| formula | space group | case | functional | remark | result | observed |
|---|---|---|---|---|---|---|
| monoclinic In2O3 (indium oxide) | C2/m | - | MACE-MPA-0 (machine-learned potential) | - | volume 13.7 Å³ per atom | In2O3 (R-3c): volume 12.61 Å³/atom (diffraction) |
| tetragonal GdSF (gadolinium fluorosulfide) | P4/nmm | neutral lithium at an interstitial site, 24-atom supercell | HSE | doubtful: the run may have ended in a false, metastable or unconverged electronic or spin state | computed widest gap near the Fermi level 1.850 eV; computed gap between filled and empty levels 0.000 eV; net spin moment of the cell 56.25 μB | undoped GdSF (P4/nmm): band gap 2.53 eV (optical absorption edge) |
| RuRhAl12 | Amm2 | - | r²SCAN+SOC | - | density of states within about 0.4 eV of the Fermi level 0.293 states/eV per atom | - |
| (010) monoclinic AgCuO2 surface | P21/c | 6.5 Å thin film | HISS | - | computed band gap 0.70 eV | - |
| tetragonal AuPt6Sn | P4/mmm | substitutional copper impurity at the gold site, 1 of 4 replaced | HSE | - | density of states within about 0.4 eV of the Fermi level 0.689 states/eV per atom | - |
| Co4Pd3 | P3m1 | - | AM05 | doubtful: it includes the strain energy of another functional's geometry | energy of formation 0.10 eV per atom | - |
| hexagonal N2WZr | P-6 | - | BEEF-vdW | - | density of states within about 0.4 eV of the Fermi level 0.178 states/eV per atom | - |
| (10-10) hexagonal Ca3Ga3Ge2Pd surface | P-62m | 17.9 Å thin film | GGA-PBEsol | - | surface energy 1.04 J/m² | - |
| hexagonal Al3NiPdPtZr3 | P-6 | - | TPSS | doubtful: it includes the strain energy of another functional's geometry | energy of formation -0.80 eV per atom | - |
| TaNb11 | - | (001) film, about 15 Å thick, with Cr for the outermost Nb | HSE | - | computed band gap 0.00 eV | - |
| In5P3Sb2 | C2 | (100) surface, 14.5 Å film | HSE | - | electron affinity 3.20 eV | - |
| TiAl3 | C2/m | Sc substituting for Ti, 1 in 9 | r²SCAN | - | lattice constant a 5.058 Å; lattice constant b 2.919 Å; lattice constant c 9.152 Å; mean distance from the doped site to its 12 nearest neighbours 2.924 Å; change in volume per atom 1.233 % | - |